DFT results

Formula & Space group & Case & experiment & Theory & Remark & Result \\
\hline
PbCl2-type thorium disulfide & - & - & a = 7.267, b = 4.273, c = 8.615 Å (diffraction, on the paper's own axes) & BLYP & - & unit-cell edge length a 7.406 Å; unit-cell edge length b 4.427 Å; cell length c 8.823 Å \\
zirconium disilicide & Cmcm, orthorhombic & - & Young's modulus 262.82 GPa (293 K), Poisson's ratio 0.22 & B3LYP & perhaps far from converged in the k-mesh & G_iso 91.2 GPa; E (polycrystalline average) 218 GPa; isotropic Poisson ratio ν 0.198; second-order elastic constant C11 228 GPa; second-order elastic constant C12 70.7 GPa; second-order elastic constant C13 73.1 GPa \\
O'3-sodium nickel oxide & - & - & bulk modulus 119.6 GPa (monoclinic Jahn-Teller distorted layered, 290 K, high-pressure neutron powder diffraction) & AM05 & - & K_0 114 GPa \\
β-cadmium diphosphide & P4₃2₁2, tetragonal & - & a = 5.29, c = 19.74 Å (tetragonal, ZnP2 type) & HSEsol & - & unit-cell edge length a 5.266 Å; cell length c 19.669 Å \\
fluorite-type LaH2 & Fm-3m & - & formation enthalpy -210 kJ/mol & MACE-MPA-0 (a learned potential that was trained on PBE), at its own relaxed structure and not DFT's & - & formation energy -0.63 eV per atom \\
stibnite Sb2S3 & Pnma & - & volume 24.41 Å³/atom (diffraction) & HSEsol & - & cell volume per atom 24.2 A^3/atom \\
orthorhombic Ruddlesden–Popper La4310 & Cmce, orthorhombic & - & - & PBE+D3 & - & spin moment of nickel 0.87 Bohr magnetons \\
FeB-type LaSi & Pnma & - & volume 25.16 Å³/atom (diffraction) & vdW-DF-cx & - & cell volume per atom 24.9 A^3/atom \\
Ce1 Na1 P2 Se6 & P2₁/c, monoclinic & - & - & r²SCANh & - & theoretical smallest valence-to-conduction band separation at the same k-point 2.73 eV \\
Lu1 Pr1 Se3 & Cmcm, orthorhombic & - & - & PBE0 & - & formation energy -2.13 eV per atom \\
Al1 Li1 O6 Si2 & C2/c, monoclinic & - & - & r²SCAN+rVV10 & - & cohesive energy per atom 6.29 eV per atom \\
Bi4 Pb7 Se13 & C2/m, monoclinic & - & - & SCAN & - & formation energy -0.45 eV per atom \\
α-K₂Hg₃Sn₂S₈ & - & - & a = 19.563, b = 9.853, c = 8.467 Å (single crystal, single-crystal X-ray diffraction, on the paper's own axes) & r²SCAN+D4 & - & unit-cell edge length a 19.656 Å; unit-cell edge length b 9.982 Å; cell length c 8.411 Å \\
rock-salt potassium bromide & Fm3̄m, cubic & - & shear modulus 7.9 GPa (rock salt, single crystal, 300 K, Hill average of single-crystal constants, ultrasonic pulse), Young's modulus 27.4 GPa, Poisson's ratio 0.276 (298 K, adiabatic, Hill average of single-crystal elastic constants, ultrasonic), C11 34.68 GPa (cubic, single crystal, 298 K), C12 5.8 GPa (cubic, single crystal, 298 K) & optB88-vdW & - & G_iso 8.88 GPa; E (polycrystalline average) 22.7 GPa; isotropic Poisson ratio ν 0.278; second-order elastic constant C11 43.3 GPa; second-order elastic constant C12 4.0 GPa; second-order elastic constant C13 4.0 GPa \\
alpha-cadmium sulfate & - & - & a = 6.558, b = 4.698, c = 4.719 Å (diffraction, on the paper's own axes) & revPBE+D3 & - & unit-cell edge length a 6.597 Å; unit-cell edge length b 4.749 Å; cell length c 4.793 Å \\
Cs2 P2 Se6 Sn1 & P2₁/c, monoclinic & - & - & rev-vdW-DF2 & - & formation energy -0.60 eV per atom \\
rock-salt scandium nitride & - & - & a = 4.502 Å (rocksalt) & r²SCAN+D4 & - & unit-cell edge length a 4.484 Å \\
tetragonal pentatantalum trisilicide & - & - & a = 9.862, c = 5.05 Å (W5Si3 type (D8m)) & DFT-LDA & - & unit-cell edge length a 6.464 Å; cell length c 11.725 Å \\
B19 MoPt & - & - & - & revTPSS & - & formation energy -0.34 eV per atom \\
zinc-blende gallium antimonide & - & - & a = 6.095 Å (zincblende, 77 K) & PBE+D3 & - & unit-cell edge length a 6.129 Å \\
S1 Se1 Zr1 & P3m1, trigonal & - & - & DFT (PBEsol) & - & theoretical smallest valence-to-conduction band separation at the same k-point 1.17 eV \\
half-Heusler TiPtSn & F4̄3m, cubic & - & volume 19.48 Å³/atom (diffraction) & OFR2 & - & cell volume per atom 19.5 A^3/atom \\
diamond-cubic germanium & Fd3̄m, cubic & - & C44 66.66 GPa (single crystal, 298 K) & r²SCAN+D3 & - & second-order elastic constant C33 129 GPa; second-order elastic constant C44 68.7 GPa; second-order elastic constant C66 68.7 GPa \\
skutterudite iridium triantimonide & - & - & longitudinal speed of sound 4675 m/s (skutterudite, 298 K, ultrasonic), transverse speed of sound 2717 m/s, or 2.717 km/s (skutterudite, 298 K, ultrasonic), Debye temperature 303 K (skutterudite) & r²SCAN+D3 & - & longitudinal sound speed 4.72 km s⁻¹; transverse sound velocity 2.76 km s⁻¹; Debye temperature θ_D 310 K \\
Cs1 O6 Os2 & Fd3̄m, cubic & - & - & HSE06 hybrid DFT & - & cell volume per atom 14.5 A^3/atom \\
LaNi & Cmcm & - & - & r2SCAN meta-GGA & - & cell volume per atom 22.7 A^3/atom \\
cadmium telluromolybdate & P4̄2₁m, tetragonal & on the r2SCAN+rVV10 structure & band gap 3.59 eV (tetragonal) & TASK & - & theoretical E_gap 3.84 eV \\
CdCl2-type nickel chloride & - & on the r2SCAN structure & - & HSE06 hybrid DFT & on the structure from r²SCAN & electronic dielectric constant 3.42 \\
defect stannite HgIn₂Te₄ & - & - & a = 6.186, c = 12.37 Å (defect stannite) & LAK & - & unit-cell edge length a 6.401 Å; cell length c 13.134 Å \\
C6 Cr23 & Fm3̄m, cubic & - & formation enthalpy -327 kJ/mol (298 K) & BEEF-vdW, with its ensemble's spread & - & formation energy -0.04 eV per atom \\
C15 Laves phase CeIr₂ & - & - & - & r2SCAN meta-GGA & - & cohesive energy per atom 6.89 eV per atom \\
α-beryllium oxide & - & - & shear modulus 145 GPa (ceramic, sample density 2.84 g/cm3, not fully dense), Young's modulus 345 GPa (ceramic, 99.5% pure), Poisson's ratio 0.26 (ceramic, 99.5% BeO), C11 470 GPa (bromellite), C12 126.5 GPa (bromellite, single crystal), C13 88.5 GPa (hexagonal) & RPBE & - & G_iso 149 GPa; E (polycrystalline average) 357 GPa; isotropic Poisson ratio ν 0.200; second-order elastic constant C11 410 GPa; second-order elastic constant C12 108 GPa; second-order elastic constant C13 77.7 GPa \\